Computed values

BaSr<sub>2</sub>Ti<sub>3</sub>O<sub>9</sub> (space group P4/mmm, #123), +3% uniaxial strain along [110], other dimensions held / LDA / calculated min. direct gap 1.886 eV
FeAlF5 (space group Immm), +1.5% uniaxial strain along [010] / PET-OMat-S (machine-learned potential) / V/N 12.5 A^3/atom [observed: unstrained FeAlF5 (Immm): volume 11.71 Å³/atom (diffraction)]
K<sub>2</sub>NiVF<sub>8</sub> (space group P2/c, #13) / PBE+U / V/N 15.1 A^3/atom
CdCuO<sub>2</sub> (space group R3m, #160) / LDA / ΔE<sub>f</sub> -0.83 eV atom⁻¹
Ge<sub>2</sub>Ti<sub>2</sub>Te<sub>5</sub> (space group P-3m1, #164), +2% uniaxial strain along [11-20], other dimensions held / rev-vdW-DF2 / mean nearest-neighbour (NN) spacing 2.823 Å / min. Ge–1NN distance 2.917 Å / largest Ge–ligand distance in the first coordination shell 2.929 Å
Cs<sub>2</sub>O (space group Pnma, #62) / SevenNet-l3i5+D3(BJ) (machine-learned potential) / structural energy difference relative to the R-3m form 60.71 meV/atom
Hf<sub>2</sub>CN (space group P4/mmm, #123) / LDA / N(E) within ~0.2 eV of E<sub>F</sub> 0.217 states/eV per atom / ⟨v<sub>F</sub>⟩ 9.078 10⁵ m/s
ordered MnSe<sub>0.5</sub>Te<sub>0.5</sub> (space group P-6m2, #187), -3.6% uniaxial strain along [0001], other dimensions held / PBEsol (remark: doubtful) / N(E) within ~0.2 eV of E<sub>F</sub> 0.363 states/eV per atom
Cr<sub>3</sub>Se<sub>4</sub> (space group C2/m, #12), on the lattice of Cr3Te4 / LAK / N(E) within ~0.2 eV of E<sub>F</sub> 0.295 states/eV per atom / spin polarisation of the electronic states near the Fermi level 100 % / maximum atom-resolved spin moment 3.764 μ_B
YHfRu<sub>2</sub> (space group P4/mmm, #123), -2.4% biaxial strain in the (001) plane / PBE / N(E) within ~0.2 eV of E<sub>F</sub> 0.416 states/eV per atom / ⟨v<sub>F</sub>⟩ 6.769 10⁵ m/s / average in-plane stress (σ<sub>xx</sub> + σ<sub>yy</sub>)/2 (tensile > 0) -7.786 GPa
NbVW<sub>2</sub> (space group C2/m, #12) / PBE / speed of sound (shear waves, polycrystal) 2.325 km s⁻¹ / elastic-constant Debye temperature T<sub>D</sub> 310.0 K
La<sub>2</sub>O<sub>3</sub> (space group P6/mmm, #191) / r2SCAN / calculated bandgap energy 1.93 eV [observed: La2O3 (hexagonal, P-3m1): band gap 5.8 eV]
NbSSe (space group P-6m2), -3% uniaxial strain along [0001] / PBEsol (remark: doubtful) / N(E) within ~0.4 eV of E<sub>F</sub> 0.694 states/eV per atom
CoTa<sub>2</sub> (space group Fm-3m, #225) / RPBE / ΔE<sub>f</sub> 0.31 eV atom⁻¹
Ba<sub>2</sub>ZrTiO<sub>6</sub> (space group Fm-3m, #225), at 20 GPa / PBE / a 7.966 Å / theoretical density 6.697 g/cm^3 / mean nearest-neighbour (NN) spacing 2.121 Å / min. Zr–1NN distance 2.050 Å / largest Zr–ligand distance in the first coordination shell 2.050 Å / volume change -9.695 %
ω-Ta / PET-MAD-S 1.6 (machine-learned potential) / C<sub>11</sub> 284.7 GPa / C<sub>12</sub> 126.8 GPa / C<sub>13</sub> 103.5 GPa / C<sub>33</sub> 390.7 GPa / C<sub>44</sub> -7.12 GPa